Simulation summary

Q: What does PET-OMat-S (machine-learned potential) give for Sr2AsCl in R-3m, No. 166?
A: The elastic constant C44 is 15.01 GPa, the Poisson's ratio (Hill average) is 0.236, the longitudinal speed of sound in a polycrystal is 3.674 km/s, the transverse speed of sound in a polycrystal is 2.160 km/s and the elastic Debye temperature is 224.4 K.

Task: estimate the r2SCAN+rVV10 result for PdAuIn2 intermetallic in P4/mmm, No. 123 (under 15 GPa).
Answer: density of states within about 0.2 eV of the Fermi level 0.237 states/eV per atom and mean Fermi velocity 11.74 10⁵ m/s

Q: What does optB88-vdW give for anatase HfO2 in I4_1/amd, No. 141?
A: The volume is 14 Å³/atom.
Measurements on HfO2 (P21/c) find a volume of 11.53 Å³/atom (diffraction).

Q: What does rVV10 give for PtTeCl2 in P-1, No. 2 (remark: doubtful)?
A: The hole mass (harmonic mean over directions) is 1.279 m_e.

Task: estimate the rVV10 result for hafnium tin oxide (HfSnO) in P3m1, No. 156.
Answer: volume 21 Å³/atom

Q: What does HSE06 hybrid DFT give for B5N3As2 in Amm2, No. 38?
A: The density of states within about 0.4 eV of the Fermi level is 0.111 states/eV per atom.

Q: What does r2SCAN+rVV10 give for Au6Ag in P4/mmm?
A: The energy of formation is 0.0 eV/atom.

Task: estimate the HSEsol+SOC result for Cs2GeP2 in Ibam, No. 72.
Answer: calculated smallest direct gap 2.359 eV

Q: What does PET-OMat-S (machine-learned potential) give for TaCoPtZn in I-4m2?
A: The lowest optical phonon at the zone centre (negative if imaginary) is 112.5 cm⁻¹.

Q: What does LAK give for copper tin arsenide (CuSnAs) in P6_3mc, No. 186 (remark: doubtful: it includes the strain energy of another functional's geometry)?
A: The energy of formation is 0.1 eV/atom.

Q: What does HSE06 hybrid DFT give for LuGaAl2S6 in R3m?
A: The calculated band gap is 2.3 eV.

Task: estimate the r2SCAN+D4 result for NaCuC2 in P4/mmm (+2% biaxial strain in the (110) plane).
Answer: lowest optical phonon at the zone centre (negative if imaginary) 99.31 cm⁻¹